Hf1 O4 Zr1 (space group No. 7) / DFT (r2SCAN) / cell volume per atom 11.2 Å³/atom
LaPd2AsP (space group I4mm) / vdW-DF-cx / cell volume per atom 18.3 Å³/atom
Be2 Cd2 Hg1 Te5 (space group No. 160) / PET-OMAD-S (machine-learned potential) / cell volume per atom 29.3 Å³/atom
monoclinic InGaO3 / DFT-PBE / cell volume per atom 12.8 Å³/atom [experimental value: InGaO3 (P63/mmc): volume 11.42 Å³/atom (diffraction)]
C4 Si3 Zr1 (space group No. 156) / GFN1-xTB (tight binding) / cell volume per atom 12.7 Å³/atom
Mg1 N4 Si2 Zn1 (space group No. 7) / PET-MAD-S 1.6 (machine-learned potential) / cell volume per atom 10.4 Å³/atom
Th2CoAu3 (space group P-6m2) / DFT-PBEsol / cell volume per atom 21.2 Å³/atom
Cd1 Hg2 S4 Zn1 (space group No. 111) / DFT (r2SCAN) / cell volume per atom 24.2 Å³/atom
Cu1 Pt1 Sn2 (space group No. 164) / PET-OMAD-S (machine-learned potential) / cell volume per atom 19.2 Å³/atom
wurtzite SiGe / DFT-PBEsol / cell volume per atom 21.2 Å³/atom
Sn3MgO4 (space group P-1) / DFT (r2SCAN) / cell volume per atom 17.6 Å³/atom
Cu2 Ti1 Zr1 (space group No. 123) / DFT-PBE / cell volume per atom 16.0 Å³/atom
As1 B1 (space group No. 194) / r²SCAN+rVV10 / cell volume per atom 18.4 Å³/atom [experimental value: As1 B1 (F-43m): volume 13.63 Å³/atom (diffraction)]
Nb3 Te4 (space group No. 176) / DFT-PBE / cell volume per atom 26.2 Å³/atom [experimental value: volume 25.69 Å³/atom (diffraction)]
SnPbSi4Ge6 (space group C222) / PET-OMAD-S (machine-learned potential) / cell volume per atom 23.9 Å³/atom
Ge3 Si1 Sn2 (space group No. 44) / PET-OMAD-S (machine-learned potential) / cell volume per atom 26.0 Å³/atom